How well do first-principles methods describe C4H12CuN2O4 (P21/c)?

### Volume
| source | value | notes |
|---|---|---|
| r²SCAN+rVV10 | 8.04 Å³/atom | calculated |
| r²SCAN+D3(BJ) | 8.104 Å³/atom | calculated |
| HSE06+D3 | 8.288 Å³/atom | calculated |
| rVV10 | 8.373 Å³/atom | calculated |
| SevenNet-0+D3(BJ) (machine-learned potential) | 8.46 Å³/atom | calculated |
| expt. | 8.71 Å³/atom | 295 K, diffraction |